DFT results

formula, symmetry, system, experiment, functional, remark, atomic volume [Å³ per atom]
Mg1 Sb1 Ta1, P4/nmm, -, -, rSCAN, -, 21.2
Ca2 Cd3 Se6 Sr1, C2, -, -, DFT-PBEsol, -, 24.6
HfSiO4, I41/amd, +3% biaxial strain in the (001) plane, unstrained HfSiO4 (I41/amd): volume = 10.73 Å³/atom (diffraction), DFT-PBEsol, -, 11.2
Ge1 Hf1 O7 Si1 Sn1, P1, -2.4% uniaxial strain along [001], -, DFT (r2SCAN), -, 13.0
In1 O7 Ta1 Y2, Ama2, -, -, DFT-PBEsol, -, 12.8
F3 I1 Pd1 Rb2, Amm2, -, -, optB88-vdW, -, 23.2
Co1 Pt1 Ru1 W1, Pmmm, -, -, DFT (r2SCAN), -, 13.7
Hf1 Te1, I4_1md, -, -, DFT (LDA), -, 22.2
ordered Cd0.5Zn0.5GeBi2, I-4, -3% biaxial strain in the (001) plane, -, DFT-PBEsol, -, 31.9
Au1 F6 Fe1, R-3, -0.8% biaxial strain in the (10-10) plane, -, r2SCAN+rVV10, -, 12.7
Ir3 P4 Rh1 S4, R3, -, -, DFT (r2SCAN), -, 15.2
ordered Zr0.5Ti2.5O, Imm2, -, -, DFT (r2SCAN), "doubtful: the cells may differ in a second way, such as a distortion that only some of them made, so their differences needn't come from the stated change", 14.3
Ag1 Cl4 Mg1 Rb1, I4mm, -, -, rSCAN, -, 26.5
Ba2 N1 P1 Sr1, P4/mmm, -, -, optPBE-vdW, -, 29.8
ordered Si0.5Ge0.5, P6_3mc, +0.5% biaxial strain in the (10-10) plane, -, DFT (r2SCAN), -, 21.5
IF3, Cmc21, -, -, PET-MAD-S 1.6+D3(BJ) (machine-learned potential), doubtful: it relaxed to a cell whose proportions differ from the given one's by over 8%, 16.9
Ag1 Mo2 Pt1, Pmm2, -, -, DFT (r2SCAN), -, 15.6
Co3 Ge4 Ir1 La4, I-42m, -, -, PET-OMat-S (machine-learned potential), -, 21.3
Pb4 Se1 Sn1 Te4, C2/m, -1% uniaxial strain along [001], -, hybrid DFT (HSE06), -, 32.9
dinickel boride (Ni2B), I4/mcm, +2% biaxial strain in the (001) plane, unstrained Ni2B (I4/mcm): volume = 8.82 Å³/atom (diffraction), DFT (r2SCAN), -, 8.7
Li7 O6 Ta1, R3, -0.75% biaxial strain in the (11-20) plane, -, DFT-PBEsol, -, 9.1
Na1 S2 Tl1, P-6m2, -, -, DFT-PBEsol, -, 26.0
Ca1 Cs2 S2, Ibam, -, -, DFT (r2SCAN), -, 38.1
beryllium monosulfide (BeS), P4_2/mnm, -0.5% uniaxial strain along [001], -, SevenNet-l3i5 (machine-learned potential), -, 15.1